We ran revPBE+D3(BJ) on ordered Si2.5Ge0.5N4 [No. 9] (-0.8% uniaxial deformation along [100]) and found that its electron effective mass is 0.59 electron masses.
We ran r2SCAN+D3(BJ) on SnCuO2 [No. 99] and found that its density of states within about 0.2 eV of the Fermi level is 0.392 states/eV per atom and its mean Fermi velocity is 3.688 10⁵ m/s.
We ran LDA on rock-salt CdTe [Fm-3m] and found that its density of states within about 0.2 eV of the Fermi level is 0.474 states/eV per atom and its mean Fermi velocity is 5.715 10⁵ m/s.
When chalcopyrite GaCuTe2 [No. 122] (cell parameters taken from CuAlTe2) is calculated with PET-OMAD-S (machine-learned potential), the shear modulus (Hill average) is 22.44 GPa, the Young's modulus (Hill average) is 58.95 GPa, the elastic constant C11 is 71.09 GPa, the elastic constant C12 is 43.56 GPa, the elastic constant C13 is 43.50 GPa and the elastic constant C33 is 70.59 GPa. In the lab, unstrained GaCuTe2 (chalcopyrite, I-42d) shows a Young's modulus of 60.4 GPa (ultrasound).
When Ti3NbC2Si2 [No. 25] is calculated with r2SCAN+rVV10 (remark: doubtful: it includes the strain energy of another functional's geometry), the formation energy is -0.32 eV per atom.
When fcc Ni is calculated with PBE, the density of states within about 0.2 eV of the Fermi level is 1.597 states/eV per atom, the mean Fermi velocity is 2.945 10⁵ m/s, the spin polarisation near the Fermi level is -78.96 % and the largest spin moment on one atom is 0.666 μB. Experiment gives it an ordered moment of 0.6 μB (for Ni, reduced to saturation at 0 K).
We ran vdW-DF-cx on Ga2Se2Te [R3m] (remark: doubtful: it includes the strain energy of another functional's geometry) and found that its formation energy is -0.37 eV per atom.
We ran PBEsol on Ga3Hf5 [No. 193] and found that its computed band gap is 0.00 eV.
We ran LDA on Ga2In4P3As3 [No. 8] (remark: doubtful: the gap is so narrow that the bands may be inverted) and found that its hole mass (harmonic mean over directions) is 0.051 m_e.
When Zn2AsI [No. 160] ((0001) plane strained biaxially by -1%) is calculated with WC, the energy relative to the unstrained cell is 2.114 meV/atom and the mean in-plane stress, positive in tension is -1.276 GPa.
When CdAu2Ni2Ge [No. 187] is calculated with r2SCAN, the computed band gap is 0.00 eV.
When MoIn8SSe6 [No. 156] is calculated with rVV10, the density of states within about 0.4 eV of the Fermi level is 0.317 states/eV per atom.
We ran r2SCAN on rutile GeO2 ((001) plane strained biaxially by +2.4%) and found that its energy relative to the unstrained cell is 12.23 meV/atom and its mean in-plane stress, positive in tension is 8.236 GPa.
When ordered Al0.625In0.125Ga0.25Sb0.25As0.75 [No. 6] (-2% uniaxial deformation along [010]) is calculated with r2SCAN+rVV10, the hole mass (harmonic mean over directions) is 0.287 m_e.
When AlTlH4 [No. 123] is calculated with r2SCAN (remark: doubtful: it includes the strain energy of another functional's geometry), the formation energy is 0.07 eV per atom.
When HgTe [P3221] (+2.25% biaxial strain in the (0001) plane, other dimensions held) is calculated with PET-MAD-S 1.6 (machine-learned potential), the lowest optical phonon at the zone centre (negative if imaginary) is 22.84 cm⁻¹.